Simulation summary

trigonal CdF₆LuRb (space group #147) / DFT-PBEsol / magnetic moment 0.0 μ_B/atom
wolframite-type MnMoO₄ / the filling of voids (a learned potential's choice of filling) / lithium atoms accommodated per host formula unit 1
orthorhombic Cs₃F₉V₂ (space group #40) / r²SCAN+U / magnetic moment 0.0 μ_B/atom
cubic PS₃Y₃ (space group #221) / DFT-HSE06 / calculated VBM–CBM gap 1.0 eV
orthorhombic MnP₂V (space group #26) / DFT-r2SCAN / formation energy per atom -0.7 eV/atom
Cu2FeNbS4 (space group P-42m) / DFT-PBE / maximum magnetic moment on an individual atom 2.65 μB / saturation magnetic polarisation Js 0.00 T / energy of the lowest non-ferromagnetic order relative to the ferromagnetic state -25 meV per magnetic atom
cubic HfRu₂Ta (space group #225), NSP calculation / DFT-PBE / V/N 16 Å³ per atom
monoclinic CsCuF₃ (space group #15), element: Cu / PBEsol+U+V (U and V by linear response) / largest magnetic moment on any atom calculated with PBEsol+U+V 0.76 μB
orthorhombic EuIn₂Ni (space group #63) / DFT-PBE / magnetic moment 1.7 μ_B/atom
hexagonal CoIn₃Ni₂Th₃ (space group #189), NSP calculation / DFT-r2SCAN / V/N 21 Å³ per atom
hexagonal Fe₂Y (space group #194) / DFT-PBE / magnetic moment 1.1 μ_B/atom [experimental value: Fe2Y (Fd-3m): saturation moment per atom = 1 μB (10 K, saturation magnetisation)]
MnFe2O4 (space group I-42d) / r²SCAN+U / energy gain of the lowest magnetic state found (collinear or noncollinear) over the trial's own order 10.6 meV per magnetic atom / frozen-geometry noncollinear (NCL) energy gain 12.7 meV per magnetic atom / angle between the nearest non-collinear spins 145 degrees / E(lowest collinear) − E(noncollinear) 10.6 meV per magnetic atom / noncoplanar stabilization energy relative to the most stable coplanar or collinear spin configuration 0.0 meV per magnetic atom / stabilization energy of the lowest collinear or noncollinear state relative to the ferromagnet 268 meV per magnetic atom
orthorhombic F₇Fe₂ (space group #74) / DFT-PBE / magnetic moment 0.1 μ_B/atom
rhombohedral ordered Sn₀.₅Ge₀.₅Te (space group #160) / r²SCAN+rVV10 / mass density 6.27 g/cm³ / energy relative to competing phases 28 meV per atom / atomisation energy per atom 3.28 eV/atom
rhombohedral Hg₂SbTe₄Tl (space group #166) / r²SCAN with spin-orbit coupling / E_inv (r2SCAN, negative for inverted bands) 0.67 eV
orthorhombic C₃Co₂Sc₃Zn (space group #66) / DFT-r2SCAN / V/N 13 Å³ per atom
orthorhombic O₃Sc₂ (space group #60) / DFT-PBE / formation energy per atom -3.5 eV/atom [experimental value: O3Sc2 (Ia-3): formation enthalpy = -455.4 kcal/mol (298 K)]
rutile HfO₂ / DFT-HSE06 / magnetic moment 0.0 μ_B/atom
monoclinic BiGdNb₂O₈ (space group #5) / DFT-r2SCAN / modulus of elasticity in shear 55 GPa / elastic modulus (E) 146 GPa
Lu3PbC (space group Pm-3m) / DFT-r2SCAN / K0 92 GPa
monoclinic H₃Hf₃IrNi₂ (space group #15) / DFT-r2SCAN / magnetic moment 0.0 μ_B/atom
cubic O₃TlU (space group #221) / DFT-r2SCAN / mass density 10.04 g/cm³ / energy relative to competing phases -59 meV per atom / atomisation energy per atom 5.98 eV/atom
hexagonal F₂MnSiSr₂ (space group #194) / DFT-r2SCAN / net magnetization after relaxing the spin orientations 0.00 T / net magnetic moment per magnetic atom with unconstrained spin directions 0.00 μB
rhombohedral ordered GeTe₀.₇₅Se₀.₂₅ (space group #160) / r²SCAN+rVV10 / V/N 26 Å³ per atom